When Si2Te3 (hexagonal, P-31c) is measured, the density is 4.5 g/cm³. Si2Te3 (disilicon tritelluride) (space group C2/c) was studied in rev-vdW-DF2, where its ρ equals 4.55 g/cm³ and its energy relative to competing phases equals -11 meV atom⁻¹.
Within r2SCAN, Pt2CoFe (space group P4/mmm) is found to have a shear modulus μ of 96 GPa and a Young's modulus of 252 GPa.
Within r2SCAN, SrInRuO5 (space group Pna21) is found to have a formation energy per atom of -1.89 eV atom⁻¹.
Within r2SCAN+rVV10, IrRuSe4 (space group P-3m1) is found to have a ρ of 7.91 g/cm³, an energy relative to competing phases of 258 meV atom⁻¹, an energy of cohesion of 4.41 eV atom⁻¹ and a Fermi-level density of states of 0.55 per eV per atom.
Within r2SCAN, W2GeSi3 (space group Pmma) is found to have a V/N of 13.8 Å3/atom.
Experiment gives GaN (P63mc) a volume of 11.52 Å³/atom (diffraction). NaCl-type gallium(III) nitride was studied in r2SCAN, where its V/N equals 9.4 Å3/atom.
Within r2SCAN+rVV10, Rh2Mn2S5 (space group R3m) (remark: the magnetic order is undecided) is found to have a magnetic moment per atom of 0.01 μB/atom.
ZrAu2OSe4 (space group P2_1/m) was studied in r2SCAN+rVV10, where its magnetic moment per atom equals 0.00 μB/atom.
In the lab, AgAlO2 (Pna21) shows a band gap of 2.83 eV. AgAlO2 (silver aluminum oxide) (space group Pna2_1) was studied in HSE06, where its theoretical bandgap equals 2.39 eV.
Within r2SCAN, GaTl3Sb4 (space group P-43m) is found to have a ρ of 6.91 g/cm³, an energy relative to competing phases of 103 meV atom⁻¹, an energy of cohesion of 2.39 eV atom⁻¹ and a Fermi-level density of states of 0.04 per eV per atom.
Measurements on V2O5 (orthorhombic layered (Pmmn)) find an optical gap of 2.3 eV (single crystal, 300 K, transmission EELS). Within HSE06, V2O5 (space group C2) is found to have a theoretical bandgap of 2.41 eV.
ZrFeAl4 (space group P4/nmm) was studied in r2SCAN, where its maximum on-site magnetic moment equals 2.56 μB, its magnetization equals 0.00 T, its absolute value of the spin polarization at E_F equals 0.00 % and its energy change from FM to the most stable non-FM ordering equals -5 meV per magnetic atom.
Within r2SCAN, SrZnO (space group P4/nmm) is found to have a magnetic moment per atom of 0.00 μB/atom.
Al3In2N5 (space group C2) was studied in r2SCAN, where its V/N equals 12.2 Å3/atom.
Within r2SCAN, TaNbIr6 (space group Fm-3m) is found to have a ρ of 20.00 g/cm³, an energy relative to competing phases of 5 meV atom⁻¹, an energy of cohesion of 7.86 eV atom⁻¹ and a Fermi-level density of states of 0.30 per eV per atom.
The (100) surface of NiTi7N8 (space group Fm-3m) was studied in r2SCAN, where its surface energy σ equals 1.32 J/m2.